Computed values

Al5PAsSb3 in #160 by r²SCAN (remark: without LO-TO splitting) => top optical phonon 428 cm-1
Si5CGe4 in #160, uniaxial [0001] strain of -2% by GGA-PBEsol (remark: without LO-TO splitting) => top optical phonon 751 cm-1
B2 NiAl, uniaxial [110] strain of +1% by EAM (force field) (remark: without LO-TO splitting) => top optical phonon 326 cm-1
Pb7S2Se2Te3 in #166 by PET-OMat-S (machine-learned potential) (remark: without LO-TO splitting) => top optical phonon 199 cm-1
Al3PSb2 in #119, +0.5% (110) biaxial strain by r²SCAN (remark: without LO-TO splitting) => top optical phonon 388 cm-1
AlPO4 in #4, -2.4% (001) biaxial strain by GGA-PBEsol (remark: without LO-TO splitting) => top optical phonon 1241 cm-1
zinc blende AlAs in #216, +3% axial strain along [110] at fixed cross-section by GGA-PBEsol (remark: without LO-TO splitting) => top optical phonon 345 cm-1; vs lab value: unstrained AlAs (zinc blende, F-43m): highest zone-centre phonon = 363 cm⁻¹ (Raman)
HfTaNbC3 in #156 by GGA-PBEsol (remark: without LO-TO splitting) => top optical phonon 657 cm-1
MgZn4Te5 in #119 by GGA-PBEsol (remark: without LO-TO splitting) => top optical phonon 294 cm-1
Mg3BeN2O in P4/mmm by GGA-PBEsol (remark: without LO-TO splitting) => top optical phonon 1282 cm-1
ScAlN2 in P3m1, at 2.5 GPa by GGA-PBEsol (remark: without LO-TO splitting) => top optical phonon 671 cm-1
Ti2CoAl3 in #166, at 2 GPa by GGA-PBEsol (remark: without LO-TO splitting) => top optical phonon 557 cm-1
CdRhF6 in #148, at the lattice parameters of HgRhF6 by GGA-PBEsol (remark: without LO-TO splitting) => top optical phonon 589 cm-1
CaGeO3 perovskite in Pnma, -0.5% uniaxial strain along [001] by GGA-PBEsol (remark: without LO-TO splitting) => top optical phonon 753 cm-1
MnAl2 in #191 by GGA-PBEsol (remark: not the ground state; without LO-TO splitting) => top optical phonon 459 cm-1
Ca6AgAuAl4 in #139, at the lattice parameters of Ca6AgAuIn4 by GGA-PBEsol (remark: without LO-TO splitting) => top optical phonon 212 cm-1
TaRu3Ge2 in #123, uniaxial [001] strain of +1.6% by PET-OMat-S (machine-learned potential) (remark: without LO-TO splitting) => top optical phonon 246 cm-1
MoSi2-type Ti2Pd in I4/mmm, +0.75% biaxial strain in the (110) plane by r²SCAN (remark: without LO-TO splitting) => top optical phonon 315 cm-1
Mg2Zn2Se3Te in #6 by r²SCAN (remark: without LO-TO splitting) => top optical phonon 305 cm-1
Ca2Li2SeTeF2 in #99 by SevenNet-0 (machine-learned potential) (remark: without LO-TO splitting) => top optical phonon 376 cm-1
Au2CdI4 in #111 by GGA-PBEsol (remark: without LO-TO splitting) => top optical phonon 146 cm-1
Sc6NiRu2Ir3 in #12, +3% axial strain along [010] at fixed cross-section by r²SCAN (remark: without LO-TO splitting) => top optical phonon 277 cm-1
Hf2Ge in #140, -3% (001) biaxial strain by HSE (remark: without LO-TO splitting) => top optical phonon 258 cm-1
Hg5Se2Te3 in R3m by PET-OMAD-S+D3(BJ) (machine-learned potential) (remark: without LO-TO splitting) => top optical phonon 178 cm-1